Simulation summary

According to AM05, In2GaAlAs4 (space group P-42m) has a mean atomic volume of 26.0 Å3/atom.
According to GGA-PBE, La2YScO6 (space group P3m1) has an a-axis length of 3.769 Å, a c-axis lattice parameter of 11.93 Å, a crystallographic density Dx of 5.744 g/cm³ and a mean NN distance of 2.264 Å.
According to GGA-PBEsol, NbTeF₂ (space group P4/mmm) has an E_form of -1.77 eV per atom.
At the LDA level, In₃PAs₂ (space group Imm2) (remark: doubtful) shows an elastic Debye temperature θD of 251.1 K.
According to LDA, Ta3SiC4 (space group P-43m) (remark: doubtful: it includes the strain energy of another functional's geometry) has an E_form of 0.12 eV per atom.
At the GGA-PBE level, MgCdS₂ (space group P3m1) shows an E_form of -1.05 eV per atom.
According to PBE+D3(BJ), InGaSSe (space group R3m) (+1.5% uniaxial strain along [11-20]) (remark: doubtful) has a static dielectric constant κ of 10.4.
At the HSE06@PBE level, TlAlPAs (space group Pmm2) shows a theoretical Eg^dir of 0.751 eV.
At the revPBE level, NaBi (space group P4/mmm) (at 0.5 GPa) shows a density of electronic states g(E) within roughly 0.2 eV on either side of the Fermi level of 0.383 states/eV per atom and an average electron speed at the Fermi level of 10.03 10⁵ m/s.
According to LDA, Ga₃Al₅N₈ (space group P3m1) (P3m1 order with 38% unlike pairs) (remark: doubtful: it includes the strain energy of another functional's geometry) has an energy difference ΔE with respect to the P3m1 arrangement having 25% dissimilar-atom pairs of 0.272 meV atom⁻¹.
According to HSE06, ceria (CeO₂) (space group Fm3̄m) (+1% biaxial strain in the (001) plane, other dimensions held) has a theoretical energy gap of 3.48 eV. Experiment gives unstrained CeO2 (cubic, Fm-3m) a band gap of 3.2 eV.
At the BLYP level, Na₂VF₆ (space group C2/m) shows a magnetic moment of 0.11 μB per atom.
At the GGA-PBEsol level, ReMnAl₂Si₂ (space group P4̄m2) (remark: not the ground state) shows a crystallographic density Dx of 6.523 g/cm³, a mean NN distance of 2.474 Å, an a-axis length of 3.956 Å, a c-axis lattice parameter of 5.715 Å and a mean distance between the silicon site and the 10 closest atoms of 2.684 Å.
At the PET-OMat-S (machine-learned potential) level, TaNbC2 (space group P-6m2) shows an E_form of -0.19 eV per atom.
At the MEAM (force field) level, AlN (space group F-43m) (+2% biaxial strain in the (111) plane, other dimensions held) shows a lowest ω_opt(Γ) (< 0 if imaginary) of 738.0 cm-1.
At the LDA level, tungsten disulfide (space group P6₃/mmc) (+4.5% uniaxial strain along [1-100], other dimensions held) (remark: without LO-TO splitting) shows a highest-frequency Γ mode without LO–TO splitting of 431 cm-1. As measured, unstrained WS2 (P63/mmc) has a highest zone-centre phonon of 438.3 cm⁻¹ (powder, 300 K, infrared reflectance).